{"compound": "Ti₃SnC", "space_group": "P4/mbm", "system": "(100) surface plane, thickness t = 5.9 Å", "method": "GGA-PBEsol", "computed band gap [eV]": 0.00}
{"compound": "Ta2Ru3Si2", "space_group": "R3m", "system": "neutral Si vacancy (11-fold site), 28-atom cell", "method": "r²SCAN", "mean outward shift of the defect site's first shell of neighbours [Å]": 0.005, "largest shift of a host atom [Å]": 0.108}
{"compound": "Pd₂Bi", "space_group": "Cmc2₁", "system": "(110) surface plane, thickness t = 10.1 Å", "method": "r²SCAN", "mean distance to the nearest neighbour [Å]": 2.720, "distance between the film's outermost nuclei [Å]": 8.900, "shortest distance between two atoms [Å]": 2.656}
{"compound": "Ta₂WMoP₄", "space_group": "P6̄m2", "system": "(112̄0) surface plane, thickness t = 4.9 Å", "method": "GGA-PBEsol", "surface energy [J/m²]": 2.50}
{"compound": "CaBe2Ge2-type SrPd₂Sb₂", "system": "(100) surface plane, thickness t = 6.9 Å", "method": "HSE", "computed band gap [eV]": 0.00, "measured": "bulk SrPd2Sb2 (CaBe2Ge2 type, P4/nmm): band gap 0 eV (a metal, no gap)"}
{"compound": "Mn₅Ge₃", "space_group": "Im3̄m", "method": "GGA-PBEsol", "density of states within about 0.4 eV of the Fermi level [states/eV per atom]": 0.981, "spin polarisation near the Fermi level [%]": -27.58, "largest spin moment on one atom [μB]": 2.130, "magnetocrystalline anisotropy (positive for an easy axis) [meV/atom]": 0.000, "magnetocrystalline anisotropy per volume (positive for an easy axis) [MJ/m³]": 0.000, "orbital moment of the most magnetic element [μB]": 0.019, "measured": "Mn5Ge3 (hexagonal D8_8 Mn5Si3-type, P63/mcm): ordered moment 2.6 μB (for Mn, magnetometry); Mn5Ge3 (hexagonal, P63/mcm): magnetic anisotropy constant 0.42 MJ/m³ (77 K, K1)"}
{"compound": "indium(III) chloride (InCl₃)", "system": "In-site Y in a sheet, 1 of 8 replaced", "method": "HSE", "ionization potential [eV]": 9.22}
{"compound": "YRuIrSi₂", "space_group": "I4̄m2", "method": "SG4", "density of states within about 0.4 eV of the Fermi level [states/eV per atom]": 0.353}
{"compound": "Sr₂CuS₂O", "space_group": "Immm", "method": "MS-PBEl", "density of states within about 0.4 eV of the Fermi level [states/eV per atom]": 0.134}
{"compound": "Pt₅Ag", "space_group": "P4/mmm", "system": "(110) surface plane, thickness t = 7.8 Å", "method": "GGA-PBEsol", "surface energy [J/m²]": 2.07}
{"compound": "As₃SbSe₂Te₄", "space_group": "Cm", "method": "HSE06+D3", "remark": "doubtful: the cell's symmetry or starting geometry may have kept it from a lower structure", "volume [Å³ per atom]": 27.0}
{"compound": "Ti₂InN MAX phase", "method": "DFT-LDA", "density of states within about 0.4 eV of the Fermi level [states/eV per atom]": 0.539}
{"compound": "Rb2TeBr6", "space_group": "I4/m", "system": "(101) surface, 6.2 Å film", "method": "HSE", "electron affinity [eV]": 3.51}
{"compound": "Nb4C2SiGe", "space_group": "P-6m2", "method": "GGA-PBEsol", "bulk modulus [GPa]": 212}
{"compound": "LaO2", "space_group": "P-1", "method": "GGA-PBEsol", "density of states within about 0.2 eV of the Fermi level [states/eV per atom]": 0.778}
{"compound": "Zr₂Sn", "space_group": "P6₃/mmc", "system": "Zr-site Hf (11-fold site), 1 of 24 replaced", "method": "DFT-LDA", "density of states within about 0.4 eV of the Fermi level [states/eV per atom]": 0.689}